Simulation summary

Calculations on tetragonal Mg<sub>5</sub>Au<sub>4</sub>Ge(110) surface (space group No. 123) (9.2 Å film) with HSE06 hybrid DFT yield a calculated band gap of 0.00 eV.
Calculations on AlInGa2P3Sb (space group Pm) with HSE06 hybrid DFT yield a calculated band gap of 0.51 eV.
Calculations on rhombohedral Zr<sub>2</sub>InN(11-20) surface (space group No. 166) (4.9 Å film) with r2SCAN+SOC yield a calculated band gap of 0.00 eV.
Calculations on a (001)-oriented film of TiZnBi (about 14 Å thick ({001} on the underlying tetragonal axes), with Sn for the outermost Bi) with HSE06 hybrid DFT yield a calculated band gap of 0.00 eV.
Calculations on cubic Y<sub>3</sub>Al(111) surface (space group No. 221) (10.9 Å film) with DFT-LDA yield a calculated band gap of 0.00 eV.
With HSE06 hybrid DFT, we obtain for La2Pt3NiIn2 (space group P3m1) a calculated band gap of 0.00 eV.
Calculations on tetragonal Ga<sub>4</sub>AsP<sub>2</sub>Bi (space group No. 111) with evGW@r2SCAN yield a calculated band gap of 0.61 eV.
Calculations on tetragonal FeCo<sub>5</sub> (space group No. 123) with HSE06 hybrid DFT yield a calculated band gap of 0.00 eV.
Calculations on monoclinic CsTiSe<sub>2</sub> (space group No. 15) with r2SCAN+rVV10 yield a calculated band gap of 0.86 eV.
With DSH, we obtain for Ba2SrCaSe3S (space group Pm) a calculated band gap of 3.53 eV.
With r2SCAN meta-GGA, we obtain for ThCr2Si2-type SrRh<sub>2</sub>As<sub>2</sub>(100) surface (6.0 Å film) a calculated band gap of 0.00 eV.
Calculations on tetragonal Pb<sub>3</sub>SnSe<sub>4</sub>(110) surface (space group No. 123) (12.1 Å film) with r2SCAN meta-GGA yield a calculated band gap of 1.16 eV.
With PBEsol+DMFT, we obtain for trigonal Ni<sub>2</sub>CuIn<sub>2</sub> (space group No. 164) a calculated band gap of 0.00 eV.
With DFT-LDA, we obtain for monoclinic HfTiPd<sub>4</sub>O<sub>12</sub> (space group No. 12) a calculated band gap of 0.89 eV.
Calculations on orthorhombic PuAl<sub>4</sub>(100) surface (space group No. 74) (4.4 Å film) with r2SCAN+SOC (remark: not the ground state) yield a calculated band gap of 0.00 eV.
With HSE06 hybrid DFT, we obtain for tetragonal SrNbNO<sub>2</sub>(100) surface (space group No. 108) (11.1 Å film) a calculated band gap of 3.15 eV. Measurements on bulk SrNbNO2 (alloy, I4/mcm) find a band gap of 1.9 eV (optical absorption edge).